DFT results

Within PW91, a nanosheet of MoSe4W is found to have an EA of 3.79 eV. Within PBEsol0, tetragonal strontium titanium trioxide (I4/mcm) is found to have a calculated Eg^dir of 4.072 eV. As measured, SrTiO3 (I4/mcm) has a band gap of 3.26 eV (perovskite, single crystal, 3 K, optical absorption). S8Se2Sn4Ti (P3m1) was studied in PBE+D3(BJ), where its ρ equals 4.650 g/cm3, its ⟨dNN⟩ equals 2.572 Å, its unit cell dimension a equals 3.651 Å, its unit cell dimension c equals 28.99 Å and its average distance from the Ti site to its 6 nearest neighbors equals 2.478 Å. Ag6AsP (P4/mmm) was studied in PET-OMAD-S (machine-learned potential), where its ΔHf equals 0.12 eV per atom. Within r2SCAN meta-GGA, AuInO2 (R-3m) is found to have a unit cell dimension a of 3.325 Å, a unit cell dimension c of 18.58 Å, a ρ of 9.630 g/cm3, a ⟨dNN⟩ of 2.085 Å, a shortest In–neighbor distance in the first coordination shell of 2.185 Å and a longest In–neighbour distance in the first coordination sphere of 2.185 Å. Within GGA-PBE, cubic mercury(II) telluride (F-43m) (remark: without LO-TO splitting) is found to have a highest Γ-point phonon frequency of 97 cm⁻¹. Measurements on HgTe (zinc blende, F-43m) find a highest zone-centre phonon of 116 cm⁻¹ (film, 1.5 K, resonant Raman scattering). LiInTe2 (lithium indium ditelluride) (I4/mcm) was studied in PET-MAD-S 1.6 (machine-learned potential), where its ΔHf equals -0.63 eV per atom. PbCl2 (plumbous chloride) (P6_3mc) was studied in DFT-LDA (remark: doubtful: it relaxed to a cell whose proportions differ from the given one's by over 8%), where its softest optical mode frequency at q = 0 (negative if unstable) equals 30.51 cm⁻¹.